| crystal | space group | system | measured | theory | remark | result |
|---|---|---|---|---|---|---|
| CsKTa₂O₆ | Fm3̄m | - | - | SevenNet-0 (machine-learned potential) | - | average volume per atom 13.7 Å3/atom |
| WIr3O8 | R-3 | - | - | DFT-LDA | - | average volume per atom 9.6 Å3/atom |
| BaAg₄Sb₂ | R3̄m | - | - | rev-vdW-DF2 | - | N(E) within ~0.2 eV of EF 0.168 states/eV per atom |
| B1 barium monotelluride | - | under biaxial strain of -0.75% in the (001) plane | unstrained BaTe (Fm-3m): volume = 42.62 Å³/atom (diffraction) | r2SCAN meta-GGA | - | average volume per atom 43.4 Å3/atom |
| 2H-carborundum | - | +3% shear deformation between [11̄00] and [112̄0] | - | TM | - | E_strain 5.691 meV per atom; shear stress 5.928 GPa |
| Hf₃TiC₂N₂ | Cmmm | - | - | r2SCAN meta-GGA | - | N(E) within ~0.2 eV of EF 0.271 states/eV per atom |
| AlB2-type ScZn₂ | - | - | - | BEEF-vdW | - | N(E) within ~0.2 eV of EF 0.769 states/eV per atom; average Fermi velocity 4.462 10⁵ m/s |
| CsKH₂ | R3m | - | - | HSE06 hybrid DFT | - | θD from elastic constants 184.5 K |
| tulameenite (FePt₂Cu) | - | - | - | WC | doubtful: it includes the strain energy of another functional's geometry | E_form -0.20 eV atom⁻¹ |
| HfTaMo₂C₄ | Cmmm | - | - | WC | - | N(E) within ~0.2 eV of EF 0.432 states/eV per atom |
| vacancy-ordered double perovskite Cs2PtCl6 | Fm-3m | at 1 GPa | - | PET-OMat-S (machine-learned potential) | - | direction-averaged lattice contribution to the thermal conductivity at 300 K 0.667 W m⁻¹ K⁻¹; isotropic average of the lattice thermal conductivity tensor at 300 K in the absence of isotopic disorder 0.671 W m⁻¹ K⁻¹ |
| AgInGa₄S₄Se₄ | P4̄2m | +2.25% shear deformation between [110] and [001] | - | r2SCAN meta-GGA | - | lowest ω_opt(Γ) (< 0 if imaginary) 38.63 cm-1 |